[r²SCAN] HZnOF (Pnma): volume = 9 Å³ per atom [experiment: volume 9.38 Å³/atom (diffraction)]
[HSE] CsInTe2 (C2, monoclinic): computed smallest direct gap = 2.475 eV
[GGA-PBEsol] AgCu2Pd (P4/mmm, tetragonal): bulk modulus = 159 GPa
[HSE] AlGaMgS2SeTe (P1, triclinic): density = 3.623 g/cm³, mean distance to the nearest neighbour = 2.368 Å, lattice constant a = 5.684 Å, lattice constant b = 5.934 Å, lattice constant c = 6.576 Å, mean distance from Se to its 3 nearest neighbours = 2.469 Å
[DFT-LDA] HfLu2MgO6 (R3, rhombohedral): mean electron mass = 0.44 electron masses
[GFN1-xTB (tight binding)] WMo3Se8 (P-6m2), -0.75% uniaxial strain along [11-20] (remark: doubtful: it relaxed to a cell whose proportions differ from the given one's by over 8%): energy relative to the unstrained cell = 0.475 meV/atom, uniaxial stress, positive in tension = -1.029 GPa
[DFT-LDA] Be4OSe3 (P-43m, cubic): static permittivity = 9
[optB88-vdW] ZnSiN2 (R3m), +2.25% shear strain between [1-100] and [0001]: energy relative to the unstrained cell = 1.278 meV/atom, shear stress = 1.610 GPa
[DFT-LDA] ordered AlP0.5Sb0.5 (Pmc21, orthorhombic): energy of formation = -0.4 eV per atom
[r2SCAN+SOC] CaIr2Rh2Y (Imm2, orthorhombic): energy of formation = -0.7 eV per atom
[HSE] F6LiRb2Sc (Fm-3m, cubic), at the lattice parameters of Rb2LiGaF6: computed band gap = 9.4 eV
[HSE] CrB-type ScSi (Cmcm), -3% uniaxial strain along [010], other dimensions held: density of states within about 0.2 eV of the Fermi level = 0.401 states/eV per atom, mean Fermi velocity = 5.634 10⁵ m/s, energy relative to the unstrained cell = 13.97 meV/atom, uniaxial stress, positive in tension = -8.617 GPa
[HSE] Al2Mn7 (P-3m1, trigonal): computed band gap = 0.0 eV
[r²SCAN] Pd2W (Immm, orthorhombic): lattice constant a = 2.752 Å, lattice constant b = 3.939 Å, lattice constant c = 8.205 Å, density = 14.81 g/cm³, mean distance to the nearest neighbour = 2.723 Å, shortest distance from Pd to its first shell of neighbours = 2.710 Å
[GGA-PBEsol] MgLaCuP2 (P3m1), -2.4% biaxial strain in the (11-20) plane, other dimensions held: energy relative to the unstrained cell = 15.08 meV/atom, mean in-plane stress, positive in tension = -5.326 GPa
[r²SCAN] Fr2Tl2I3Br (Pm): lowest optical phonon at the zone centre (negative if imaginary) = 12.19 cm⁻¹
[rMS-RPBEl] Ba2SiO4 (barium orthosilicate) (I4/mmm, tetragonal): computed band gap = 3.6 eV
[HSE06+D3(BJ)] BiSb3Te6 (Pm, monoclinic): computed smallest direct gap = 0.316 eV, hole mass (harmonic mean over directions) = 0.037 m_e [experiment: BiSb3Te6 (alloy, R-3m): band gap 0.17 eV (FTIR absorption edge)]
[SevenNet-l3i5 (machine-learned potential)] Cs2ZnCl4F (P4/mmm): volume = 32 Å³ per atom
[rev-vdW-DF2] Bi2MgO6 (P-31m, trigonal): lowest optical phonon at the zone centre (negative if imaginary) = 40.84 cm⁻¹
[HSE06+D3] YTeBr (Pmmn), +2% biaxial strain in the (001) plane: volume = 36 Å³ per atom
[r²SCAN] fluorite-type strontium chloride, under biaxial strain of -3% in the (001) plane: computed smallest direct gap = 5.853 eV [experiment: unstrained SrCl2 (Fm-3m): band gap 7.5 eV (Cl K and L2)]
[GGA-PBEsol] thortveitite (scandium disilicate), biaxially strained by +3% in the (100) plane, cell otherwise fixed: lowest optical phonon at the zone centre (negative if imaginary) = 143.3 cm⁻¹, mean electronic relative permittivity = 3.612, long-wavelength refractive index (mean over directions) = 1.901 [experiment: unstrained Sc2Si2O7 (thortveitite, C2/m): refractive index 1.793 (single crystal, at 589 nm, middle principal value)]
[HSE] IrPtRhTi (Pmmm, orthorhombic): lowest optical phonon at the zone centre (negative if imaginary) = 125.5 cm⁻¹
[GGA-PBEsol] AlCu4ScTiZn (P4/mmm, tetragonal): lowest optical phonon at the zone centre (negative if imaginary) = 64.27 cm⁻¹, resistivity from phonons at 300 K (in the basal plane) = 19.39 μΩ cm, resistivity from phonons at 300 K (along c) = 19.41 μΩ cm, electron-phonon coupling constant λ = 0.267, electrons' mean free path at 300 K = 8.293 nm
[GGA-PBEsol] Ta2AlC (R-3m): resistivity times mean free path, ρλ (in the basal plane) = 8.801 10⁻¹⁶ Ω m², resistivity times mean free path, ρλ (along c) = 9.737 10⁻¹⁶ Ω m²
[PET-OMat-S (machine-learned potential)] GaNiRuSc (F-43m, cubic): lowest optical phonon at the zone centre (negative if imaginary) = 179.0 cm⁻¹
[r²SCAN] ILi2O6Y (R-3, rhombohedral), at 12 gigapascals: static permittivity = 11
[r2SCANh] CaMgVI6 (P312), +1% biaxial strain in the (0001) plane: largest spin moment on one atom = 2.679 μB
[rev-vdW-DF2] GaS (gallium(II) sulfide) (R3m, rhombohedral): volume = 22 Å³ per atom [experiment: GaS (P63/mmc): volume 21.57 Å³/atom (diffraction)]
[GGA-PBEsol] ordered AlAs0.5Sb0.5 (I-42d, tetragonal): bulk modulus = 62 GPa
[optB88-vdW] Co2CuPt6W3 (Cmmm, orthorhombic) (remark: doubtful: it includes the strain energy of another functional's geometry): energy of mixing from WPt2Cu and WPt2Co in the P4/mmm structure = 13.04 meV/atom